1. chalcopyrite silver indium diselenide (#122): rev-vdW-DF2 volume 28 Å³/atom; vs lab value: volume = 27.27 Å³/atom (diffraction)